DFT results

Within HSE06, orthorhombic Au3Zr (Pmmn) (biaxially strained by +3% in the (010) plane, cell otherwise fixed) is found to have a calculated bandgap of 0.00 eV.

Within r²SCAN+rVV10, tetragonal SnPbLi2S2Se2 (P-42m) (P2 site ordering, fraction of unlike pairs = 67%) (remark: doubtful: it includes the strain energy of another functional's geometry) is found to have a formation enthalpy of -0.93 eV/atom.

Within LDA, C6H16O14 (P-1) (-1% biaxial strain in the (001) plane) is found to have a calculated bandgap of 5.80 eV.

rhombohedral ZrAl2CaO6 (R32) was studied in GGA-PBEsol, where its mean atomic volume equals 9.8 Å3/atom.

Within LAK, TiGeSi2O8 (Pm) is found to have a CBM effective mass of 1.18 m₀.

Within HSE06+D3, TiS3 (P21/m) is found to have a mean atomic volume of 18.5 Å3/atom. In experiments on TiS3 (P21/m), the volume is 18.12 Å³/atom (293 K, diffraction).

C13H10N4Te5 (C2) (+0.75% biaxial strain in the (010) plane) was studied in r²SCAN+D4+SOC (remark: doubtful), where its CBM effective mass equals 2.86 m₀.

orthorhombic IrCoTa (Pmm2) was studied in r²SCAN, where its formation enthalpy equals -0.39 eV/atom.

CsCl-type RuTi (-0.75% [111] uniaxial strain) was studied in r²SCAN, where its calculated bandgap equals 0.00 eV. As measured, unstrained RuTi (B2, Pm-3m) has a band gap of 0 eV (a metal, no gap).

monoclinic PbLi2GeS3Se (Cm) was studied in r²SCAN, where its harmonic mean of the directional hole effective masses equals 0.528 m₀.

Within HSEsol, orthorhombic In2Pu (Cmmm) (ε_biax = +0.75% in the (100) plane) (remark: not the ground state; doubtful: the result may have an error that comes from the set-up or the analysis) is found to have a maximum local spin moment of 5.008 Bohr magnetons.

monoclinic AlGaBP3 (Cm) was studied in HSE06, where its CBM effective mass equals 0.34 m₀.